Experimentally, Lu (P63/mmc) has a volume of 29.69 Å³/atom (diffraction). WC predicts that hexagonal close-packed lutecium has a volume of 27.3 Å³/atom. EAM (force field) predicts that ZrWAl6 (P4/mmm) (remark: doubtful: it relaxed to a cell whose proportions differ from the given one's by over 8%) has a volume of 17.6 Å³/atom. DFT (PBEsol) gives Hf4CN3 (Pm-3m) a volume of 11.6 Å³/atom. Experimentally, unstrained SrHgO2 (P3221) has a volume of 20.14 Å³/atom (diffraction). DFT-LDA gives SrHgO2 (R-3m) ((0001) biaxial strain, ε = +0.75%) a volume of 18.9 Å³/atom. r2SCAN meta-GGA predicts that TiRuAl2 (F-43m) has a volume of 14.3 Å³/atom. CHGNet 0.3.0 (machine-learned potential) gives ordered Si0.5Ge0.25Sn0.25 (P-4m2) ((001) biaxial strain, ε = +1%) a volume of 25.0 Å³/atom. DFT (PBEsol) predicts that GaBP2 (P3m1) ((0001) biaxial strain, ε = +3%) has a volume of 16.4 Å³/atom. DFT (PBEsol) predicts that Nb2RuC (P63/mmc) has a volume of 13.5 Å³/atom. PET-OMAD-S (machine-learned potential) predicts that Li2CaPbO4 (I-42m) has a volume of 12.3 Å³/atom. DFT (PBEsol) predicts that CdZnS2 (P-4m2) has a volume of 21.8 Å³/atom. As measured, Ti (P63/mmc) has a volume of 17.66 Å³/atom (diffraction). PET-OMAD-S (machine-learned potential) predicts that Ti (titanium) (P6/mmm) has a volume of 16.5 Å³/atom. When ZnSe (F-43m) is measured, the volume is 22.76 Å³/atom (diffraction). DFT (PBE) gives zinc-blende ZnSe (F-43m) a volume of 23.5 Å³/atom. DFT (PBEsol) gives NbMo2 (P-3m1) a volume of 16.0 Å³/atom. r2SCAN meta-GGA gives Pd2CuAu (P3m1) a volume of 14.9 Å³/atom. In the lab, OsB2 (Pmmn) shows a volume of 9.14 Å³/atom (diffraction). DFT (PBEsol) gives ReB2-type osmium diboride a volume of 9.0 Å³/atom. In experiments on YS (Fm-3m) at ambient pressure, the volume is 20.65 Å³/atom (diffraction). DFT-LDA predicts that rock salt yttrium monosulphide (at 1.5 GPa) has a volume of 19.6 Å³/atom. r2SCAN meta-GGA predicts that B2 cobalt monoaluminide ((001) biaxial strain, ε = +0.8%) has a volume of 11.4 Å³/atom. Measurements on unstrained ZnGeN2 (Pna21) find a volume of 11.40 Å³/atom (diffraction). DFT (PBEsol) predicts that ZnGeN2 (zinc germanium dinitride) (R-3m) ((0001) biaxial strain, ε = -1.2%) has a volume of 9.3 Å³/atom. Measurements on Sc2Si2O7 (C2/m) find a volume of 11.47 Å³/atom (diffraction). DFT-LDA gives thortveitite-type scandium pyrosilicate a volume of 11.2 Å³/atom. Measurements on InP (F-43m) find a volume of 25.27 Å³/atom (diffraction). PBEsol+D3(BJ) predicts that zinc-blende InP (F-43m) has a volume of 25.2 Å³/atom. r2SCAN meta-GGA gives WRe (Pm-3m) a volume of 15.3 Å³/atom. Measurements on LaScO3 (Pnma) at ambient pressure find a volume of 13.31 Å³/atom (diffraction). DFT (PBEsol) gives LaScO3 (lanthanum scandium oxide) (P-6m2) (at 6 GPa) a volume of 17.4 Å³/atom. DFT (PBE) gives B2AsN (P-4m2) a volume of 9.7 Å³/atom. As measured, TiNiSn (F-43m) at ambient pressure has a volume of 17.44 Å³/atom (diffraction). r2SCAN meta-GGA gives half-Heusler titanium nickel stannide (at 5 GPa) a volume of 16.6 Å³/atom.